We ran r2SCAN+rVV10 on Li$_7$N$_2$Br in R3m, no. 160 and found that its V/N is 11.9 A^3/atom.
We ran DFT-r2SCAN on the uranium cobalt silicide U$_4$Co$_7$Si$_6$ in Im-3m, no. 229 and found that its crystal density is 9.81 g/cm^3, its decomposition energy ΔE$_d$ (compound minus competing phases) is 170 meV atom⁻¹, its cohesive energy E$_c$ is 5.28 eV per atom and its Fermi-level density of states is 1.12 per eV per atom.
When cesium hexafluorozirconate (Cs$_2$ZrF$_6$) in Pnnm, no. 58 is calculated with DFT-r2SCAN, the formation energy per atom is -3.69 eV per atom.
When the rubidium niobium technetium telluride Rb$_2$Nb$_3$Tc$_3$Te$_6$ in P-6, no. 174 is calculated with DFT-r2SCAN, the formation energy per atom is -0.70 eV per atom.
We ran DFT-r2SCAN on CsInCl3 in Fm-3m and found that its theoretical VBM–CBM gap is 1.80 eV. When CsInCl3 (charge-ordered distorted double perovskite, I4/m) is measured, the optical gap is 2.9 eV (300 K, optical absorbance in diamond anvil cell).
We ran DFT-r2SCAN on boron oxide (B$_2$O$_3$) in Cc, no. 9 and found that its crystal density is 1.97 g/cm^3 and its cohesive energy E$_c$ is 6.70 eV per atom. As measured, B2O3 (amorphous) has a density of 1.844 g/cm³ (298 K, glass, 18-25 C). As measured, B2O3 (phase not stated) has a cohesive energy of 6.467 eV per atom (heats of formation).
We ran DFT-r2SCAN on the iron cobalt carbide Fe$_6$Co$_2$C in I4/mmm, no. 139 and found that its formation energy per atom is 0.03 eV per atom.
When the lithium tin phosphide LiSn$_2$P$_2$ in P-3m1, no. 164 is calculated with DFT-r2SCAN, the crystal density is 4.42 g/cm^3, the decomposition energy ΔE$_d$ (compound minus competing phases) is 77 meV atom⁻¹, the cohesive energy E$_c$ is 3.17 eV per atom and the Fermi-level density of states is 0.29 per eV per atom.
When the lithium manganese aluminum oxide Li$_2$Mn$_3$AlO$_8$ in C2/m, no. 12 is calculated with r2SCAN+U, the formation energy per atom is -2.33 eV per atom.
We ran DFT-HSE06 on LaOBr in P4/nmm and found that its V/N is 23.6 A^3/atom. Measurements on it find a volume of 21.07 Å³/atom (diffraction).
When SrMn$_2$SiP in P4/mmm, no. 123 is calculated with DFT-PBE, the formation energy per atom is -0.54 eV per atom.
When CoFe3O6 in Pc is calculated with r2SCAN+U, the V/N is 9.8 A^3/atom.
We ran r2SCAN+U on PbCo2H3O2(PO4)2 in P-1 and found that its crystal density is 5.00 g/cm^3 and its decomposition energy ΔE$_d$ (compound minus competing phases) is -2 meV atom⁻¹.
When the lead thorium oxide Pb$_2$Th$_5$O$_{12}$ in C2/m, no. 12 is calculated with DD-r2SCANH with spin-orbit coupling, the theoretical VBM–CBM gap is 4.10 eV.
When CuFe3O6 in R3 (compare: mixture) is calculated with DFT (LDA), the DFT-LDA atomic volume is 8.46 A^3/atom, the LDA formation energy is -1.377 eV per atom and the maximum local magnetic moment (LDA) is 1.27 Bohr magnetons.
When the barium lead tungsten oxide BaPbWO$_5$ in C2/m, no. 12 is calculated with DFT-r2SCAN, the crystal density is 7.19 g/cm^3, the decomposition energy ΔE$_d$ (compound minus competing phases) is 66 meV atom⁻¹ and the cohesive energy E$_c$ is 5.78 eV per atom.
When the lithium molybdenum oxide Li$_4$MoO$_5$ in P-1, no. 2 is calculated with DFT-r2SCAN, the crystal density is 3.85 g/cm^3 and the cohesive energy E$_c$ is 4.90 eV per atom.
We ran r2SCAN+U on the sodium chromium titanium oxide NaCrTiO$_4$ in Pnma, no. 62 and found that its largest local moment is 2.39 Bohr magnetons, its saturation magnetization is 0.00 T and its energy advantage of parallel spin alignment over the best alternative arrangement is -1 meV per magnetic atom.
When the Ti-Fe-Co-Al compound TiFeCo$_3$Al$_3$ in R3m, no. 160 is calculated with DFT-PBE, the V/N is 11.9 A^3/atom.
When MnNbSbO6 in P312 is calculated with r2SCAN+U, the largest local moment is 4.36 Bohr magnetons, the saturation magnetization is 0.00 T and the energy advantage of parallel spin alignment over the best alternative arrangement is -2 meV per magnetic atom.
We ran r2SCAN+rVV10 on cesium uranate (Cs$_2$UO$_4$) in I4/mmm, no. 139 (no spin) and found that its formation energy per atom is -2.89 eV per atom. When Cs2UO4 (I4/mmm) is measured, the formation enthalpy is -461 kcal/mol (298 K).
When the cesium palladium antimonide Cs$_2$PdSb$_2$ in Cmcm, no. 63 is calculated with DFT-HSE06, the theoretical VBM–CBM gap is 1.31 eV.
When Li4GeO3(O2) in P21 is calculated with the RPA on the volume (on PBEsol's orbitals), the volume in the random-phase approximation is 10.33 A^3/atom.
We ran DFT-r2SCAN on the sodium lanthanum selenide NaLaSe$_2$ in R-3m, no. 166 and found that its crystal density is 4.64 g/cm^3 and its cohesive energy E$_c$ is 4.54 eV per atom.